Calculated properties

Within HSE06@PBE, NaBiSSe (space group #109) (-1% (110) biaxial strain) (remark: doubtful: the k-points may have missed a band edge, or a crossing of bands) is found to have a computed band gap Eg of 1.02 eV.
ordered SnS₁.₆Se₀.₄ (space group #164) was studied in PBE0@PBE, where its computed band gap Eg equals 2.12 eV. As measured, SnS1.6Se0.4 (alloy, P-3m1) has a band gap of 1.9 eV (300 K, piezoreflectance).
Within DFT-PBEsol, BaSrTi2O6 (space group R3m) is found to have a computed band gap Eg of 2.05 eV. Experimentally, Ba0.5Sr0.5TiO3 (alloy, Pm-3m) has an optical gap of 3.2 eV (film, spin-coated at 8000 rpm on Si(100), annealed 850 C, reflectance Tauc plot).
ordered In₀.₇₅Al₀.₂₅N (space group #6) was studied in r2SCAN+D3(BJ), where its computed band gap Eg equals 0.76 eV.
Within PBE+D3(BJ), beta-quartz silicon dioxide (uniaxial [11̄00] strain of +1%) is found to have a computed band gap Eg of 5.67 eV. Measurements on unstrained SiO2 (hexagonal, P3121) find a band gap of 8.9 eV (direct).
ordered RuGe₀.₂₅Si₀.₇₅ (space group #146) (uniaxial [0001] strain of +0.75%) was studied in DFT-PBE, where its computed band gap Eg equals 0.18 eV.
A freestanding sheet of gallium monosulfide (GaS) was studied in HSE06@PBE, where its computed band gap Eg equals 3.27 eV.
Al₃P₂As (space group #156) was studied in GW (G0W0 from PBE), where its computed band gap Eg equals 2.30 eV.
K₄BiNbCl₁₂ (space group #166) was studied in PW91, where its computed band gap Eg equals 0.64 eV.
Within PBE+D3(BJ), ordered NaBeAs₀.₅Sb₀.₅ (space group #187) is found to have a computed band gap Eg of 0.73 eV.
A freestanding sheet of AuHO₂ was studied in DFT-PBEsol, where its computed band gap Eg equals 1.32 eV.
AgCuMn₂Sb₂ (space group #115) (+1.5% (001) biaxial strain, out-of-plane dimension fixed) was studied in DFT-PBE, where its computed band gap Eg equals 0.00 eV.
ordered CoGe₀.₅Si₀.₅ (space group #123) (P = 8 GPa) was studied in BLYP, where its computed band gap Eg equals 0.00 eV.
ordered NiGe₀.₂₅Si₀.₇₅ (space group #146) (-1% (0001) biaxial strain) was studied in DFT (LDA), where its computed band gap Eg equals 0.00 eV.
Al2AsSb (space group R3m) was studied in DFT (r2SCAN), where its computed band gap Eg equals 0.89 eV.
Within DFT (LDA), TaWS₂Se₂ (space group #156) (-4.5% (0001) biaxial strain, out-of-plane dimension fixed) is found to have a computed band gap Eg of 0.00 eV.
Within PBE0, NASICON-type CaTi₄P₆O₂₄ (uniaxial [0001] strain of +2.25%) is found to have a computed band gap Eg of 5.34 eV.
2H-tungsten(IV) selenide was studied in GW (G0W0 from LDA) (remark: doubtful), where its computed band gap Eg equals 1.19 eV. When it is measured, the band gap is 1.2 eV (indirect).
Within HSE06@PBE, BaSrMg4Sb4 (space group P-3m1) is found to have a computed band gap Eg of 1.42 eV.
Within DFT (LDA), aluminium tantalate (AlTaO₄) (space group #65) (+2% (100) biaxial strain) is found to have a computed band gap Eg of 1.93 eV.
Within DFT (LDA), ZnSn₃O₄ (space group #99) (P = 3 GPa) is found to have a computed band gap Eg of 0.58 eV.
Within HSE06@PBE, tetragonal hafnium dioxide (-3.6% (001) biaxial strain) is found to have a computed band gap Eg of 6.23 eV. When unstrained HfO2 (amorphous) is measured, the band gap is 5.7 eV (electron energy loss spectroscopy).
Within GLLB-SC, ScNbN₂O (space group #65) (uniaxial [010] strain of -1%) is found to have a computed band gap Eg of 2.60 eV.
Within DFT (r2SCAN), K₃Cd₂Cl₇ (space group #139) is found to have a computed band gap Eg of 3.12 eV.